## rhombohedral NaHfReB6 (space group R3m, No. 160)
a learned potential, on a structure that the potential relaxed and DFT didn't results
volume of the MLFF-optimized structure without DFT optimization: 9.19 A^3/atom
MLIP formation energy (MLIP-relaxed structure, no DFT relaxation): -0.346 eV atom⁻¹
MLIP energy above competing phases (MLIP-relaxed structure, no DFT relaxation): 168 meV/atom

## Ba3Ge (space group Pnma)
a learned potential, on a structure that the potential relaxed and DFT didn't results
volume of the MLFF-optimized structure without DFT optimization: 45.13 A^3/atom
MLIP formation energy (MLIP-relaxed structure, no DFT relaxation): -0.370 eV atom⁻¹
MLIP energy above competing phases (MLIP-relaxed structure, no DFT relaxation): 69 meV/atom

## Zn2TeO3F2 (space group P-1)
a learned potential, on a structure that the potential relaxed and DFT didn't results
volume of the MLFF-optimized structure without DFT optimization: 13.79 A^3/atom
MLIP formation energy (MLIP-relaxed structure, no DFT relaxation): -1.857 eV atom⁻¹
MLIP energy above competing phases (MLIP-relaxed structure, no DFT relaxation): 61 meV/atom

## tetragonal Y2RuH2 (space group I4/mmm, No. 139)
a learned potential, on a structure that the potential relaxed and DFT didn't results
volume of the MLFF-optimized structure without DFT optimization: 14.73 A^3/atom
MLIP formation energy (MLIP-relaxed structure, no DFT relaxation): -0.540 eV atom⁻¹
MLIP energy above competing phases (MLIP-relaxed structure, no DFT relaxation): 52 meV/atom

## tetragonal BaMg6P2 (space group P4/mmm, No. 123)
a learned potential, on a structure that the potential relaxed and DFT didn't results
volume of the MLFF-optimized structure without DFT optimization: 22.98 A^3/atom
MLIP formation energy (MLIP-relaxed structure, no DFT relaxation): -0.471 eV atom⁻¹
MLIP energy above competing phases (MLIP-relaxed structure, no DFT relaxation): 152 meV/atom

## orthorhombic BeP2O6 (space group C222_1, No. 20)
a learned potential, on a structure that the potential relaxed and DFT didn't results
volume of the MLFF-optimized structure without DFT optimization: 13.56 A^3/atom
MLIP formation energy (MLIP-relaxed structure, no DFT relaxation): -2.628 eV atom⁻¹
MLIP energy above competing phases (MLIP-relaxed structure, no DFT relaxation): 19 meV/atom
experiment: BeP2O6 (P21/c): volume = 11.51 Å³/atom (diffraction)

## Rb2W4O13 (space group P2)
a learned potential, on a structure that the potential relaxed and DFT didn't results
volume of the MLFF-optimized structure without DFT optimization: 15.19 A^3/atom
MLIP formation energy (MLIP-relaxed structure, no DFT relaxation): -2.293 eV atom⁻¹
MLIP energy above competing phases (MLIP-relaxed structure, no DFT relaxation): 12 meV/atom

## Cs2AgAuBr4 (space group Cm)
a learned potential, on a structure that the potential relaxed and DFT didn't results
volume of the MLFF-optimized structure without DFT optimization: 37.27 A^3/atom
MLIP formation energy (MLIP-relaxed structure, no DFT relaxation): -1.132 eV atom⁻¹
MLIP energy above competing phases (MLIP-relaxed structure, no DFT relaxation): 66 meV/atom

## tetragonal KZn2Bi4 (space group I4/mmm, No. 139)
a learned potential, on a structure that the potential relaxed and DFT didn't results
volume of the MLFF-optimized structure without DFT optimization: 37.95 A^3/atom
MLIP formation energy (MLIP-relaxed structure, no DFT relaxation): 0.033 eV atom⁻¹
MLIP energy above competing phases (MLIP-relaxed structure, no DFT relaxation): 186 meV/atom

## Ba3ReN4F (space group I4/mcm)
a learned potential, on a structure that the potential relaxed and DFT didn't results
volume of the MLFF-optimized structure without DFT optimization: 17.89 A^3/atom
MLIP formation energy (MLIP-relaxed structure, no DFT relaxation): -1.433 eV atom⁻¹
MLIP energy above competing phases (MLIP-relaxed structure, no DFT relaxation): -135 meV/atom

## triclinic SrSn2F6 (space group P1, No. 1)
a learned potential, on a structure that the potential relaxed and DFT didn't results
volume of the MLFF-optimized structure without DFT optimization: 16.77 A^3/atom
MLIP formation energy (MLIP-relaxed structure, no DFT relaxation): -3.005 eV atom⁻¹
MLIP energy above competing phases (MLIP-relaxed structure, no DFT relaxation): 8 meV/atom

## LaMgSiAs (space group P-3m1)
a learned potential, on a structure that the potential relaxed and DFT didn't results
volume of the MLFF-optimized structure without DFT optimization: 22.79 A^3/atom
MLIP formation energy (MLIP-relaxed structure, no DFT relaxation): -0.974 eV atom⁻¹
MLIP energy above competing phases (MLIP-relaxed structure, no DFT relaxation): -13 meV/atom